How well do first-principles methods describe Tl5Hg2I4Br5 (I4/mcm)?

### Volume
| source | value | notes |
|---|---|---|
| r2SCAN+rVV10 | 34.44 Å³/atom | calculated |
| lab | 34.62 Å³/atom | 293 K, diffraction |